DFT results

Calculations on Si3CO8 (C2) with SevenNet-0 (machine-learned potential) yield a formation energy of -2.3 eV/atom.
Calculations on IrPt₇Ge₂Si₆ (Pm, No. 6) with DFT-PBE yield a formation energy of -0.6 eV/atom.
With BLYP, we obtain for Mn3ZnN (Pm-3m) (remark: not the ground state; doubtful) a formation energy of -0.3 eV/atom.
Calculations on CdGeAs₄O₂ (P-6m2, No. 187) with DFT-PBE (remark: doubtful: it includes the strain energy of another functional's geometry) yield a formation energy of 0.1 eV/atom.
With DFT-PBE, we obtain for GaAl (Pm-3m, No. 221) a formation energy of 0.1 eV/atom.
Calculations on FeCoPtNi (P2/m, No. 10) with DFT (r2SCAN) (remark: doubtful: it includes the strain energy of another functional's geometry) yield a formation energy of -0.1 eV/atom.
Calculations on Li₄Cl₃Br (Cmmm, No. 65) with PET-OMAD-S (machine-learned potential) yield a formation energy of -1.8 eV/atom.
With DFT-PBE, we obtain for Nb₂O₅ (Pbam, No. 55) (remark: doubtful: it includes the strain energy of another functional's geometry) a formation energy of -2.6 eV/atom. Measurements on Nb2O5 (phase not stated) find a formation enthalpy of -1901 kJ/mol, or -2.815 eV/atom (298 K).
With rev-vdW-DF2, we obtain for SnMoSe₄ (P-3m1, No. 164) (remark: doubtful: it includes the strain energy of another functional's geometry) a formation energy of -0.2 eV/atom.
Calculations on NaSbSe₂ (P2/c, No. 13) with DFT (r2SCAN) (remark: doubtful: it includes the strain energy of another functional's geometry) yield a formation energy of -0.8 eV/atom.
With DFT (LDA), we obtain for Ta₂S₅ (C2/m, No. 12) (remark: doubtful: it includes the strain energy of another functional's geometry) a formation energy of -0.7 eV/atom.
Calculations on InI (P6₃/mmc, No. 194) with DFT-PBEsol yield a formation energy of -0.5 eV/atom. When InI (Cmcm) is measured, the formation enthalpy is -116.3 kJ/mol (298 K).
Calculations on orthorhombic MgSiN2 (Pna21) with PET-OMAD-S (machine-learned potential) yield a formation energy of -1.3 eV/atom.
Calculations on AlGaAs2 (Ima2) with DFT-PBE yield a formation energy of -0.4 eV/atom.
With DFT (LDA), we obtain for Ga₂Al₃As₅ (R3m, No. 160) a formation energy of -0.4 eV/atom.
Calculations on alpha-CsPbI3 (Pm-3m) with SCAN yield a formation energy of -1.2 eV/atom. As measured, CsPbI3 (Pnma) has a formation enthalpy of -538.9 kJ/mol (solution calorimetry in DMSO).
With RPBE, we obtain for Sr₂ZrHfO₆ (P4mm, No. 99) (remark: doubtful: it includes the strain energy of another functional's geometry) a formation energy of -3.1 eV/atom.
With DFT (r2SCAN), we obtain for MoPtTe₄ (P2/m, No. 10) (remark: doubtful: it includes the strain energy of another functional's geometry) a formation energy of -0.2 eV/atom.
With RPBE, we obtain for KCaZrTaO₆ (F-43m, No. 216) (remark: doubtful: it includes the strain energy of another functional's geometry) a formation energy of -2.7 eV/atom.
Calculations on Sc₄AlN₅ (C2/m, No. 12) with PET-MAD-S 1.6 (machine-learned potential) yield a formation energy of -2.0 eV/atom.
Calculations on CdHgCl₂Br₂ (P2₁/m, No. 11) (ordered, space group P21/m, 67% unlike pairs) with PET-OMAD-S+D3(BJ) (machine-learned potential) yield a formation energy of -0.9 eV/atom.
Calculations on LaYNb₂O₈ (C2, No. 5) with DFT-PBEsol yield a formation energy of -3.2 eV/atom.
With r²SCAN+D4, we obtain for Na₂LaNdO₄ (I-4m2, No. 119) (remark: doubtful: it includes the strain energy of another functional's geometry) a formation energy of -3.0 eV/atom.
Calculations on MgCdH₃F (Amm2, No. 38) with DFT-PBEsol yield a formation energy of -0.7 eV/atom.